Calculated properties

* TiC [P6<sub>3</sub>/mmc, hexagonal], P = 4 GPa: SCAN volume 10.5 Å³/atom [expt.: TiC (Fm-3m) at ambient pressure: volume 10.13 Å³/atom (diffraction)]
* Ti<sub>3</sub>MoPd<sub>2</sub> [P-3m1, trigonal], P = 4 GPa: PET-OMat-S (machine-learned potential) volume 15.4 Å³/atom
* Cu<sub>3</sub>AlTe<sub>4</sub> [I-42m, tetragonal]: PBEsol volume 25.6 Å³/atom
* Hg2Zn4SeTe5 [P3m1]: Stillinger-Weber (force field) volume 29.0 Å³/atom
* In<sub>7</sub>P<sub>3</sub>As<sub>3</sub>Sb [Imm2, orthorhombic]: GFN1-xTB (tight binding) volume 28.2 Å³/atom
* Pb₆SSeTe₄ [Cm]: r2SCAN volume 32.8 Å³/atom
* Mo4Ru6CoNi [Cm], +0.75% uniaxial strain along [001]: PET-OMAD-S (machine-learned potential) volume 13.6 Å³/atom
* rosiaite-type PbSb<sub>2</sub>O<sub>6</sub>: LDA volume 14.6 Å³/atom [expt.: volume 14.54 Å³/atom (diffraction)]